Computed values

SiTi [Cmmm, orthorhombic] was studied in DFT-PBE, where its lowest Γ-point phonon frequency excluding acoustic modes (imaginary reported as negative) equals 127.1 cm^-1.
InGaO3 [R3c] (+0.8% biaxial strain in the (11-20) plane) was studied in PET-MAD-S 1.6 (machine-learned potential), where its V/N equals 11.1 A^3/atom. As measured, unstrained InGaO3 (P63/mmc) has a volume of 11.42 Å³/atom (diffraction).
BaMnO₃ [P6₃mc, hexagonal] ((0001) in-plane biaxial strain of -0.75%) was studied in DFT-PBEsol, where its V/N equals 13.2 A^3/atom. Experimentally, unstrained BaMnO3 (P63/mmc) has a volume of 13.03 Å³/atom (diffraction).
ordered PbSi₁.₅Ge₁.₅C [R3m, rhombohedral] was studied in DFT-PBE, where its N(E) within ~0.2 eV of E_F equals 0.201 states/eV per atom.